Computed values

HISS predicts that Ni2Pt3 in C2/m (on the lattice of Rh3Ni2) has a magnetization M of 0.6 μB/atom.

PBEsol predicts that Ba2ZnTeO6 in Fm-3m has a Voigt-Reuss-Hill Poisson ratio ν_VRH of 0.296, a longitudinal wave speed cL in a polycrystal of 5.536 km/s, a polycrystalline transverse sound velocity of 2.979 km/s and a Debye temperature derived from elastic moduli of 417.3 K.

PBEsol gives Br6CdNa2Sn in R3 a formation energy of -1.2 eV atom⁻¹.

r²SCAN gives AgCs2F6Ga in P-3m1 a formation energy of -2.7 eV atom⁻¹.

Measurements on As2Pd2Sr (ThCr2Si2-type, collapsed tetragonal, I4/mmm) find a Debye temperature of 298 K (single crystal, calorimetric, low-temperature heat capacity). r²SCAN predicts that As2Pd2Sr in Fmmm has a Debye temperature derived from elastic moduli of 274.3 K.

SOGGA gives AlAuTe2 in I-42d a single-crystal elastic constant C33 of 74.06 GPa, a single-crystal elastic constant C44 of 26.35 GPa, a Voigt-Reuss-Hill Poisson ratio ν_VRH of 0.351, a longitudinal wave speed cL in a polycrystal of 3.532 km/s, a polycrystalline transverse sound velocity of 1.690 km/s and a Debye temperature derived from elastic moduli of 183.9 K.

r²SCAN predicts that MgBeCd4Se2Te4 in C2 (+2% uniaxial strain along [010], other dimensions held) (remark: without LO-TO splitting) has a highest-frequency Γ mode without LO–TO splitting of 391 cm⁻¹.

r²SCAN gives SSeTe2Zn4 in R3m a cell volume per atom of 25 A^3/atom.

PET-OMat-S (machine-learned potential) predicts that Pd5Rh in P4/mmm has a lowest zone-center optical phonon frequency (negative if imaginary) of 66.39 cm⁻¹.

Experiment gives unstrained CoSi (cubic, P213) a density of 6.6 g/cm³. r²SCAN predicts that B2 CoSi (-1.5% biaxial strain in the (001) plane) has a density of 6.937 g/cm3, an average nearest-neighbor distance ⟨dNN⟩ of 2.383 Å, a minimum first-shell distance around Co of 2.383 Å and a distance from Co to its farthest first-shell neighbor of 2.383 Å.

LDA predicts that CuHfSi2 in P4/nmm has a N(E) within ~0.2 eV of EF of 0.395 states/eV per atom.

HSE06 gives Se3TeZn4 in Cm an average distance from Zn to its 4 nearest neighbors of 2.520 Å.